With r²SCAN, we obtain for Al2HfO5 (Cmcm) (remark: without LO-TO splitting) a highest-frequency Γ mode without LO–TO splitting of 865 cm-1. Calculations on NdTaO4 (C2/c, No. 15) with r2SCAN0 (remark: without LO-TO splitting) yield a highest-frequency Γ mode without LO–TO splitting of 843 cm-1. With HSE06, we obtain for SrTa2O6 (Pnma) (remark: without LO-TO splitting) a highest-frequency Γ mode without LO–TO splitting of 926 cm-1. With r2SCANh, we obtain for Sr3WO6 (R-3, No. 148) (remark: without LO-TO splitting) a highest-frequency Γ mode without LO–TO splitting of 802 cm-1. Calculations on YNbO4 (P2/c, No. 13) with r²SCAN (remark: without LO-TO splitting) yield a highest-frequency Γ mode without LO–TO splitting of 805 cm-1. When YNbO4 (M fergusonite (monoclinic), C2/c) is measured, the highest zone-centre phonon is 815 cm⁻¹ (powder, Raman-active modes only, Raman spectroscopy). Calculations on YHfTaO6 (P2_1/c, No. 14) with r²SCAN (remark: without LO-TO splitting) yield a highest-frequency Γ mode without LO–TO splitting of 825 cm-1. With HSE06, we obtain for CaZr2O5 (Cmcm, No. 63) (remark: without LO-TO splitting) a highest-frequency Γ mode without LO–TO splitting of 727 cm-1. With HSE06, we obtain for LaTaO4 (C2/c, No. 15) (remark: without LO-TO splitting) a highest-frequency Γ mode without LO–TO splitting of 815 cm-1. In experiments on LaTaO4 (P21/c), the highest zone-centre phonon is 832 cm⁻¹ (polycrystal, 97.5% dense, infrared reflectivity fit). With r²SCAN, we obtain for Sr2LaTaO6 (Pc, No. 7) (remark: without LO-TO splitting) a highest-frequency Γ mode without LO–TO splitting of 741 cm-1. With HSE06, we obtain for bixbyite Al2O3 (Ia-3, No. 206) (remark: without LO-TO splitting) a highest-frequency Γ mode without LO–TO splitting of 826 cm-1. As measured, Al2O3 (corundum, R-3c) has a highest zone-centre phonon of 751 cm⁻¹ (ceramic, Raman backscattering). Calculations on Sc2HfO5 (Cmcm, No. 63) with HSE06 (remark: without LO-TO splitting) yield a highest-frequency Γ mode without LO–TO splitting of 753 cm-1. Calculations on LuAlO3 (Pnma, No. 62) with HSE06 (remark: without LO-TO splitting) yield a highest-frequency Γ mode without LO–TO splitting of 731 cm-1. With r²SCAN, we obtain for Zr3GeO8 (P-43m, No. 215) (remark: without LO-TO splitting) a highest-frequency Γ mode without LO–TO splitting of 748 cm-1. With r²SCAN, we obtain for YAlO3 (C2/c, No. 15) (remark: without LO-TO splitting) a highest-frequency Γ mode without LO–TO splitting of 757 cm-1. With PBEsol, we obtain for HfGe2O6 (P-31m, No. 162) (remark: without LO-TO splitting) a highest-frequency Γ mode without LO–TO splitting of 752 cm-1. With r²SCAN, we obtain for Ba3Ag2Sc2O5Te2 (I4/mmm, No. 139) (remark: without LO-TO splitting) a highest-frequency Γ mode without LO–TO splitting of 737 cm-1.